C7H5Cl6OSb (P21/m): calculated and measured properties

### Volume
| source | value | notes |
|---|---|---|
| r2SCAN+rVV10 | 16.12 Å³/atom | calculated |
| experiment | 16.57 Å³/atom | 123 K, diffraction |